Calculated properties

Compound; Space group; Case; Method; Remark; Result; experimental value
ZrSiSe (zirconium silicon selenide); P4/nmm; (001)-oriented surface, thickness t = 16.7 Å; GGA-PBEsol; -; surface energy per unit area 0.29 J m-2; -
CoNiSi4; R-3m; -; rev-vdW-DF2; -; density of states within about 0.2 eV of the Fermi energy 0.182 states/eV per atom; -
2H-silver gallium oxide; P63/mmc; nitrogen substitutional on oxygen (N_O), with 25% nitrogen; HSE06+D3(BJ); doubtful: the step to a band edge, which was taken from another method's bands, may not hold here; computed energy gap between occupied and unoccupied states 0.000 eV; -
Ti2C (dititanium carbide); Fd-3m; neutral carbon monovacancy (V_C), supercell of 24 atoms, under carbon-rich conditions; GGA-PBEsol; -; E_form 3.13 eV; -
cubic BaCl2; Fm-3m; -; PET-OMAD-S (machine-learned potential); -; volume 31.7 Å³/atom; volume = 32.95 Å³/atom (diffraction)
ordered SrSe0.5S0.5; P4/mmm; -; PET-OMAD-S+D3(BJ) (machine-learned potential); -; "G_VRH 31.62 GPa; E_VRH 78.51 GPa; formation energy referenced to the Fm-3m phases of SrSe and SrS 13.84 meV per atom; Poisson's ratio (Hill) 0.241; isotropic aggregate VP 4.599 km/s; aggregate shear-wave velocity VS 2.685 km/s"; -
rock-salt SnTe; Fm-3m; (001) surface, 6.3 Å film; GGA-PBEsol; -; surface energy per unit area 0.20 J m-2; -
Co3Ir2; Immm; -; GGA-PBE; -; "lattice parameter along the a axis 2.647 Å; b-axis lattice constant 3.649 Å; c lattice constant 12.93 Å; density 14.92 g/cm^3; mean nearest-neighbour distance 2.471 Å; minimum distance between any two atoms 2.386 Å"; -
Sb4SeTe5; P2/m; sheet, 3 layers; HSEsol; -; computed electronic band gap 0.52 eV; -
NbSe2; P63/mmc; sheet, 1 layer; r2SCAN+D3(BJ)-ATM; -; energy of cleavage 0.33 J m-2; -
ordered PbSe0.375S0.125Te0.5; I4/mmm; -; GGA-PBEsol; -; volume 30.7 Å³/atom; -
GeHfO6Si; P1; -; r2SCAN meta-GGA; -; computed electronic band gap 5.11 eV; -